Calculated properties

| crystal | space group | method | elastic shear modulus [GPa] | Young modulus [GPa] | Poisson's ratio (μ) | mass density [g/cm³] | bulk modulus −V(∂P/∂V) [GPa] | elastic anisotropy (universal index) | expt. |
|---|---|---|---|---|---|---|---|---|---|
| ZnHg2S3 | No. 36 | r2SCAN | 20.2 | 54.9 | 0.36 | 6.59 | 64.4 | 0.27 | - |
| ordered Zr0.5Ti1.5C | No. 164 | r2SCAN | 51.9 | 138 | 0.33 | 4.99 | 131 | 15 | - |
| HgWO4 | C2/c | r2SCAN | 35.8 | 93.5 | 0.31 | 9.07 | 63.0 | 1.5 | density = 9.212 g/cm³ (monoclinic), bulk modulus = 72.7 GPa (powder, high-pressure X-ray diffraction to 16 GPa) |
| AlRhLa | No. 62 | r2SCAN | 24.1 | 66.5 | 0.38 | 7.08 | 89.4 | 0.86 | - |
| Sc4InC2Bi | No. 187 | r2SCAN | 58.4 | 145 | 0.24 | 5.86 | 93.5 | 0.18 | - |
| Pt2PdTi | No. 123 | r2SCAN | 115 | 296 | 0.29 | 15.1 | 239 | 0.32 | - |
| Nb2Mn4O9 | No. 165 | r2SCAN+U | 53.6 | 144 | 0.34 | 5.20 | 154 | 0.40 | density = 5.19 g/cm³ (298 K, X-ray density), bulk modulus = 145.9 GPa (powder, high-pressure synchrotron XRD) |
| Zn6CuNi | No. 139 | r2SCAN | 36.1 | 98.4 | 0.36 | 8.23 | 118 | 12 | - |
| Fe3MnB4 | No. 25 | r2SCAN | 180 | 433 | 0.20 | 6.73 | 240 | 0.13 | - |
| MnCoZnF6 | No. 163 | r2SCAN+U | 34.8 | 93.3 | 0.34 | 4.51 | 94.1 | 0.64 | - |
| In4Mg9 | No. 87 | r2SCAN | 20.5 | 53.3 | 0.30 | 3.86 | 44.8 | 0.09 | - |
| AlGa4Au3Ca2 | No. 115 | r2SCAN | 25.9 | 70.4 | 0.36 | 8.16 | 80.5 | 0.19 | - |
| IrRh2Ti | No. 123 | r2SCAN | 157 | 395 | 0.26 | 13.2 | 275 | 0.53 | - |
| RhIrB2O6 | No. 148 | r2SCAN | 114 | 294 | 0.29 | 7.52 | 223 | 1.3 | - |
| Dy2(SO3)2(SO4)·2H2O | No. 15 | r2SCAN | 33.6 | 85.9 | 0.28 | 4.19 | 62.2 | 1.6 | - |
| CrBaTeO6 | No. 5 | r2SCAN | 37.8 | 101 | 0.33 | 5.16 | 92.3 | 2.6 | - |